Computed values

compound  space group  method  remark  heat of formation [eV per atom]  observed
rhombohedral Ru₂Co₂NiSi₁₀  R3m, #160  DFT (PBEsol)  -  -0.47  -
hexagonal SbVTe₄  P6̄m2, #187  DFT-LDA  doubtful: it includes the strain energy of another functional's geometry  -0.05  -
rhombohedral LiFe₆Ge₃Si  R3m, #160  DFT (PBE)  -  -0.19  -
hexagonal TiCu  P6̄m2, #187  revPBE  -  0.11  TiCu (P4/nmm): formation enthalpy = -19.2 kJ/mol, or -0.0995 eV/atom (powder, high-temperature calorimetry)